compound	space group	theory	V/N [A^3/atom]	lab value
Ba₆Ca₂As₂Te₅	#166	r2SCAN+rVV10	39.5	-
TaAlSi	Fdd2	r2SCAN+rVV10	15.3	-
Ti₃C₂Bi₂	#166	r²SCAN	17.2	-
GdBi16ScAs6Te18	P1	r2SCAN+rVV10	32.8	-
Cs2Li4SrGe16Si8P24	P4/m	r2SCAN+rVV10	22.7	-
Ga2GeO5	P6/m	r²SCAN	13.1	-
Ni₄TiGe₃O₁₂	#148	r²SCAN	9.7	-
NaTi₅O₈	#12	r²SCAN	11.2	-
Sc₅Ta₂N₅	#139	r²SCAN	12.8	-
K2TiTe3	C2/m	r2SCAN+rVV10	33.3	-
TiV₅W₃Ag	#67	r²SCAN	14.8	-
BaAgSF	#129	r2SCAN+rVV10	20.7	-
NiRh₃	#221	r²SCAN	13.1	-
copper(I) oxide	#66	r2SCAN+U+rVV10	13.1	Cu2O (Pn-3m): volume 12.97 Å³/atom (diffraction)
GdAg₄Cu₄In₃Ga₄TeSe₁₅	#1	r2SCAN+rVV10	24.6	-
HgHfO₃	#167	r2SCANh	13.0	-
MgCd2O3	Cmc21	r²SCAN	14.5	-
NiSc₅Nb₆O₂₄	#13	r²SCAN	11.5	-
Sr4SiTeSe	I212121	r²SCAN	32.7	-
Mg₆Ni₁₆As₇	#225	r²SCAN	12.9	-
KGdN₂H₂	#166	HSE06	13.3	-
GaSiAsSe	#160	r²SCAN	24.8	-
Zr₃Tl₂C₂	#164	r²SCAN	17.9	-
VWO₅	#12	r2SCAN+U+rVV10	12.7	-